{"compound": "CdBeSi2O6", "space_group": "#21", "method": "r2SCAN", "net magnetization [μ_B/atom]": 0.00}
{"compound": "GaAl2", "space_group": "#139", "method": "r2SCAN", "atomic volume [Å^3/atom]": 16.8}
{"compound": "HgIn2Sn2", "space_group": "#11", "method": "r2SCAN+rVV10", "hyperbolic window width ΔE [eV]": 0.00, "chroma C*": 1, "L* value": 93, "red–green coordinate a*": 0.00, "b* value": 1, "smallest eigenvalue of the plasma frequency tensor [eV]": 5.10}
{"compound": "LaBN2", "space_group": "R-3m", "method": "r2SCAN", "electronic dielectric constant": 4.46, "lowest optical phonon frequency at Γ [cm^-1]": 198, "highest Γ-point phonon frequency including LO–TO splitting [cm^-1]": 1849}
{"compound": "AgCdAsO4", "space_group": "#43", "method": "r2SCAN", "ΔEf [eV per atom]": -1.19}
{"compound": "KNb3O7", "space_group": "#119", "system": "wavelength: 633, thickness: 200", "method": "PBEsol", "red–green coordinate a*": 32, "b* value": -8, "chroma C*": 33, "α_sol (flat surface) [%]": 54, "T_vis (daylight, 200 nm thick film) [%]": 25, "hyperbolic window width ΔE [eV]": 0.82}
{"compound": "ThZr2B6", "space_group": "#191", "method": "phonons alone in r2SCAN, at 300 K", "electron λ_mfp (300 K, r2SCAN) [nm]": 41.3}
{"compound": "ZrTiCu", "space_group": "#107", "method": "r2SCAN+rVV10", "theoretical density [g/cm^3]": 6.58, "energy above the lowest-energy combination of other phases [meV per atom]": 16, "cohesive energy Ec [eV per atom]": 5.11, "electronic density of states at the Fermi level N(EF) [per eV per atom]": 0.49}
{"compound": "CsAuZn2", "space_group": "#166", "method": "LDA", "theoretical density [g/cm^3]": 7.17, "electronic density of states at the Fermi level N(EF) [per eV per atom]": 0.35}
{"compound": "LiAuBi", "space_group": "#216", "method": "r2SCAN, from the optical spectrum", "conduction-electron plasma energy [eV]": 5.78}
{"compound": "Ga2GeI2", "space_group": "#119", "system": "temperature: 300, bands: hse06, carriers: holes, doping: 19", "method": "strained cells' levels (r2SCAN, without spin-orbit coupling)", "valence-band deformation potential [eV]": 2.9}
{"compound": "NaCdPO4", "space_group": "Pnma", "method": "r2SCAN+rVV10", "static dielectric constant ε0": 6.6}
{"compound": "SrNi12B6", "space_group": "R-3m", "method": "r2SCAN", "theoretical density [g/cm^3]": 7.39, "energy above the lowest-energy combination of other phases [meV per atom]": -55, "cohesive energy Ec [eV per atom]": 5.34, "electronic density of states at the Fermi level N(EF) [per eV per atom]": 0.47}
{"compound": "sodium metaborate", "space_group": "#167", "method": "r2SCAN", "electronic dielectric constant": 2.37, "frequency of the lowest-lying optical mode [cm^-1]": 60, "highest Γ-point phonon frequency including LO–TO splitting [cm^-1]": 1582, "1/ε∞ − 1/ε_0": 0.274}
{"compound": "HfGeTe4", "space_group": "#12", "method": "r2SCAN+rVV10", "atomic volume [Å^3/atom]": 33.0, "measured": "HfGeTe4 (Cmc21): volume = 29.03 Å³/atom (290 K, diffraction)"}
{"compound": "KNbB2O6", "space_group": "Cc", "method": "r2SCAN", "theoretical density [g/cm^3]": 3.12, "energy above the lowest-energy combination of other phases [meV per atom]": 8, "cohesive energy Ec [eV per atom]": 6.36}